Simulation summary

When VO (Fm-3m) is measured, the volume is 8.74 Å³/atom (diffraction). SevenNet-l3i5 (machine-learned potential) gives vanadium(II) oxide (P4/nmm, no. 129) (remark: doubtful: it relaxed to a cell whose proportions differ from the given one's by over 8%) a volume of 10.7 Å^3/atom.
EAM (force field) predicts that TaPt (P4/nmm, no. 129) (remark: doubtful: it relaxed to a cell whose proportions differ from the given one's by over 8%) has a volume of 17.2 Å^3/atom.